Computed values

crystal & space group & system & functional & remark & ω_max(Γ) [cm^-1] & experiment \\
\hline
monoclinic KCl₂ & C2/m & - & BEEF-vdW & without LO-TO splitting & 356 & - \\
B2 AuMg & Pm-3m & biaxially strained by +2.25% in the (001) plane, cell otherwise fixed & r²SCAN & without LO-TO splitting & 178 & - \\
orthorhombic Ca₂ZnNi₂ & Immm & constrained to the Ca₂MgNi₂ lattice & r²SCAN & without LO-TO splitting & 234 & - \\
tetragonal potassium niobate & - & [001] axis strained uniaxially by -4.5% & optB88-vdW & without LO-TO splitting & 571 & unstrained KNbO3 (orthorhombic perovskite, Amm2): highest zone-centre phonon = 600 cm⁻¹ (ceramic, 300 K, Raman) \\
trigonal HfNbSi₂C₄ & P3m1 & - & GGA-PBEsol & without LO-TO splitting & 803 & - \\
rhombohedral CdB₂SiO₆ & R-3 & - & GGA-PBEsol & without LO-TO splitting & 1243 & - \\
NaHgSbSe4 & I-4 & - & HSE12s & without LO-TO splitting & 265 & - \\
CuGaBr4 & I-4 & - & r²SCAN & without LO-TO splitting & 260 & - \\